Calculated properties

When AcBiPa2O8 (space group Pmmm) is calculated with r²SCAN shifted to the HSE06 gap, the absorption threshold for vertical transitions at α = 1 μm⁻¹ is 3.73 eV, the computed offset of the absorption onset above the band gap is 0.53 eV, the absorption threshold for vertical transitions at α = 10 μm⁻¹ is 4.24 eV, the α_dir(589 nm) is 0.00 per μm and the ideal solar cell efficiency for a 0.5 μm thick absorber with direct absorption only is 0.9 %. We ran r2SCAN on orthorhombic Sc3Pd2Si3 (space group Cmcm) and found that its Sc 3d contribution to N(E_F) in states per eV per Sc atom is 0.59, its Pd 4d contribution to N(E_F) in states per eV per Pd atom is 0.17 and its Si 3p contribution to N(E_F) in states per eV per Si atom is 0.22. We ran r²SCAN+U on trigonal NaScVCl6 (space group P-31c) and found that its energy above hull (E_hull) is 0.0 meV atom⁻¹ and its ρ_calc is 2.53 g cm⁻³. As measured, YbBi2O4Cl (P4/mmm) has a saturation moment per atom of 0.225 μB (tetragonal P4/mmm, powder, in a saturating field, 0.4 K, isothermal magnetization up to 70 kOe). We ran r2SCAN on tetragonal YbBi2O4Cl (space group P4/mmm) and found that its magnetization M is 0.00 μB/atom. When Ac2ONF (space group P3m1) is calculated with r2SCAN, the in-plane (ab) electron effective mass is 0.34 m₀ and the electron effective mass along [001] is 0.38 m₀. When hexagonal TbPdIn (space group P-62m) is calculated with r2SCAN, the Tb 5d contribution to N(E_F) in states per eV per Tb atom is 1.13, the Pd 4d contribution to N(E_F) in states per eV per Pd atom is 0.20, the In 5s contribution to N(E_F) in states per eV per In atom is 0.031 and the In 5p contribution to N(E_F) in states per eV per In atom is 0.88. When monoclinic Os4Al13 (space group C2/m) is calculated with r2SCAN, the average Bader charge of Os is -5.76 e and the average Bader charge of Al is 1.77 e. When trigonal ZrRu3Ga2 (space group P-3m1) is calculated with r2SCAN, the spectral position of the reflectivity minimum is 580 nm and the reflectivity at the bottom of the spectral dip is 44 %. When orthorhombic Zn2(TeO3)Cl2 (space group Pccn) is calculated with r²SCAN+rVV10, the electron effective mass m* is 6.00 m₀. We ran r²SCAN+rVV10 on monoclinic Rb2SrThSe4 (space group P2/m) and found that its mean atomic volume is 33.4 Å³/atom. When orthorhombic RbVO(SO4)2 (space group P212121) is calculated with r2SCAN, the shear modulus G is 16.9 GPa, the Young's modulus is 42.3 GPa, the lateral contraction ratio ν is 0.25, the ρ_calc is 3.07 g cm⁻³, the bulk modulus is 22.7 GPa and the universal anisotropic index is 2.3. We ran r²SCAN+rVV10 on cubic ScTe (space group Fm-3m) and found that its spectral position of the reflectivity minimum is 570 nm and its reflectivity at the bottom of the spectral dip is 9 %. We ran r2SCAN on Pr3Si2S8Br (space group C2/c) and found that its V_zz(Si) is -0.85 ×10²¹ V/m², its Si quadrupolar asymmetry parameter η_Q is 0.17, its V_zz(Br) is -14.1 ×10²¹ V/m², its Br quadrupolar asymmetry parameter η_Q is 0.19, its magnitude of e²qQ/h at the Br site is 105 MHz and its highest Br NQR frequency is 52.8 MHz. We ran r2SCAN on Ni2PtAu (space group P4/nmm) and found that its DOS at E_F with SOC is 0.95 per eV per atom. When ScNbRu2 (space group P4/mmm) is calculated with r2SCAN, the magnitude of e²qQ/h at the Nb site is 1.94 MHz, the highest Nb NQR frequency is 0.323 MHz, the V_zz(Ru) is 0.25 ×10²¹ V/m², the Ru quadrupolar asymmetry parameter η_Q is 0.00, the magnitude of e²qQ/h at the Ru site is 2.74 MHz and the highest Ru NQR frequency is 0.823 MHz. Experimentally, La3NbO7 (phase not stated) has a band gap of 3.9 eV (powder). When La3NbO7 (space group Pnma) is calculated with r2SCAN, the r2SCAN band gap without spin-orbit coupling is 3.46 eV.